First-principles data

When Ba3Hg2Cd2As4 (P-3m1, trigonal) is calculated with HSE06, the D(E) averaged from about 0.4 eV below to about 0.4 eV above EF is 0.311 states/eV per atom. When ScTe (P4/nmm, tetragonal) is calculated with OFR2, the average volume per atom is 24.6 Å³ per atom. In experiments on ScTe (P63/mmc), the volume is 24.71 Å³/atom (293 K, diffraction). When PtCu3Ag2 (P-3m1, trigonal) is calculated with MACE-MPA-0 (machine-learned potential) (remark: without LO-TO splitting), the maximum zone-center phonon frequency (no LO-TO splitting) is 206 cm-1. We ran r2SCAN on Ba2OsBiO6 (R-3, rhombohedral) (remark: not the ground state) and found that its average volume per atom is 15.4 Å³ per atom.